DFT results

| Compound | Space group | System | observed | Theory | Remark | Result |
|---|---|---|---|---|---|---|
| LuAl2 | #191 | - | - | r2SCAN+SOC | - | volume 19.4 Å³ per atom |
| HfZr2Ru4Ge2Si2 | #71 | - | - | HISS | - | volume 15.6 Å³ per atom |
| MgCd2ZnTe4 | #160 | under biaxial strain of -1.5% in the (0001) plane | - | HSE06 hybrid DFT | - | calculated band gap 1.75 eV |
| La2Ir3GaSi4 | #115 | at a pressure of 6 GPa | - | v2-sregTM | - | density of states within about 0.2 eV of the Fermi level 0.627 states/eV per atom |
| BaHOI | #186 | - | - | DFT (PBEsol) | without LO-TO splitting | top optical phonon 3586 cm⁻¹ |
| GeS3 | #11 | at a pressure of 1.5 GPa | - | DFT-LDA | - | volume 18.7 Å³ per atom |
| Pd2Sn | Cmc21 | - | - | optB88-vdW | doubtful: it includes the strain energy of another functional's geometry | energy of formation -0.47 eV per atom |
| HfO2 | Pca21 | - | HfO2 (P21/c): volume 11.53 Å³/atom (diffraction) | DFT (PBEsol) | - | volume 11.0 Å³ per atom |
| Co2Pt3Ni2 | #107 | - | - | DFT (PBEsol) | - | energy of formation -0.04 eV per atom |
| Ti5Te4 | #87 | - | - | DFT-LDA | - | density of states within about 0.2 eV of the Fermi level 1.207 states/eV per atom |
| Au5Cu | P-62m | - | - | OFR2 | - | density of states within about 0.2 eV of the Fermi level 0.304 states/eV per atom |
| CeCuHf2N4 | #63 | - | - | PBEsol+SOC | - | density of states within about 0.4 eV of the Fermi level 0.882 states/eV per atom; largest spin moment on one atom 0.324 μB; largest orbital moment on one atom, in size 0.348 μB |
| CsZnP | #187 | -1.6% axial strain in the [1-100] direction | - | r2SCAN+D3(BJ) | - | volume 27.4 Å³ per atom |
| GeH3Cl | #36 | - | - | HSE06+D3 | - | calculated band gap 6.15 eV |
| Ge4S2SeTe | #160 | ordered R3m structure with 10% unlike-atom pairs | - | r2SCAN meta-GGA | - | energy of formation -0.11 eV per atom |
| C4H8N2O2Se | P-1 | -0.5% biaxial strain in the (010) plane | - | HSE06+D3 | - | volume 9.8 Å³ per atom |